Crystal; Space group; System; Functional; Remark; Result; measured
strontium rhodium palladium oxide SrRhPdO₆; P312, trigonal; -; DFT-PBEsol; -; "density of electronic states g(E) within roughly 0.2 eV on either side of the Fermi level 0.411 states/eV per atom; spin polarisation of the electronic states near the Fermi level 4.21 %; highest spin magnetic moment among all atomic sites 1.082 Bohr magnetons"; -
manganese cobalt silicide Mn₅CoSi₆; Immm, orthorhombic; -; DFT-r2SCAN; "not the ground state; doubtful: it includes the strain energy of another functional's geometry"; ΔHf -0.2 eV atom⁻¹; -
La2FeHgO6; R-3; R-3 order with 57% unlike pairs; SOGGA11; doubtful; "density of electronic states g(E) within roughly 0.4 eV on either side of the Fermi level 0.405 states/eV per atom; spin polarisation of the electronic states near the Fermi level -91.63 %; highest spin magnetic moment among all atomic sites 1.726 Bohr magnetons"; -
cobalt germanide Co₂Ge₃; C2/c, monoclinic; -; optB88-vdW; doubtful: it includes the strain energy of another functional's geometry; ΔHf -0.1 eV atom⁻¹; -
Al₅N₃PAs; C222, orthorhombic; -; DFT-PBEsol; -; volume per atom 14 Å3/atom; -
C₁₂H₄F₄At₂O₂; P-1, triclinic; -; rVV10; -; bulk modulus B 14 GPa; -
orthorhombic MnAl₆; -; -; TM; -; volume per atom 15 Å3/atom; -
calcium vanadium oxide Ca₂VO₄; Pbam, orthorhombic; no spin; DFT-r2SCAN; -; volume per atom 12 Å3/atom; -
ZrB; Pnma; -; DFT-HSE06; -; volume per atom 13 Å3/atom; -
Cs3TaSe4; I-42m; -; MACE-MPA-0 (machine-learned potential); -; volume per atom 49 Å3/atom; -
magnesium aluminum selenide MgAl₂Se₄; R-3m, rhombohedral; -; MS1; -; effective mass of electrons 0.21 m₀; -
C₄H₆; C2/m, monoclinic; -0.75% biaxial strain in the (001) plane; r2SCAN+D3(BJ); doubtful; "lattice parameter a 7.262 Å; lattice constant b 6.148 Å; lattice parameter c 3.973 Å"; C4H6 (C2/m): a = 7.159, b = 6.455, c = 4.078 Å (5 K, high-resolution neutron powder diffraction, on the paper's own axes)
MnAs2O6; P-31m; on the lattice of MnSb2O6; DFT-HSE06; -; calculated bandgap energy 1.7 eV; -
BiNbO4; Cmc21; -; MVS; doubtful; harmonic average of the effective mass of holes over crystal directions 1.633 m₀; -
TiFeCoGe; F-43m; on the lattice of CrFeCoGe; WC; -; magnetic moment per atom 0.2 μB/atom; -
Li-Ag compound LiAg₄; Immm, orthorhombic; -; HSE12; -; density of electronic states g(E) within roughly 0.2 eV on either side of the Fermi level 0.215 states/eV per atom; -